Simulation summary

| formula | space group | case | method | remark | theoretical band gap [eV] | measured |
|---|---|---|---|---|---|---|
| rhombohedral NaSbTe$_{2}$ | R$\bar{3}$m | - | HSE06 with spin-orbit coupling | - | 0.97 | NaSbTe2 (alloy, Fm-3m): band gap = 0.47 eV |
| tetragonal Zn$_{2}$SiO$_{4}$ | I$\bar{4}$2d | - | HSE06 | - | 4.74 | Zn2SiO4 (willemite, R-3): band gap = 5.4 eV |
| Mg2TiO4 | Pnma | - | HSE06 | - | 6.25 | - |
| trigonal ZrAl$_{4}$C$_{4}$ | P$\bar{3}$m1 | start: HSE06 | GW (G₀W₀@HSE06) | - | 0.65 | - |
| monoclinic NaB$_{3}$C$_{2}$N$_{2}$ | Pm | - | r2SCAN+rVV10 | - | 1.79 | - |
| trigonal KCu$_{3}$Se$_{2}$ | P$\bar{3}$m1 | - | DD-r2SCANH with spin-orbit coupling | - | 2.43 | - |
| monoclinic Cu$_{2}$ZnSiTe$_{2}$S$_{2}$ | C2 | - | r2SCANh | - | 1.77 | - |
| Ni3CoTe8 | R-3m | - | r²SCAN | - | 0.00 | - |
| Na3CdOF3 | P4/mmm | - | HSE06 | - | 2.16 | - |
| triclinic Al$_{2}$Si$_{2}$O$_{7}$ | P$\bar{1}$ | - | HSE06 | - | 7.70 | - |
| trigonal Ba$_{3}$HgMn$_{2}$(SO$_{4}$)$_{6}$ | P312 | - | r2SCAN+U | - | 3.65 | - |
| SmCoGa5 | P4/mmm | - | r²SCAN | 4f levels left out | 0.00 | - |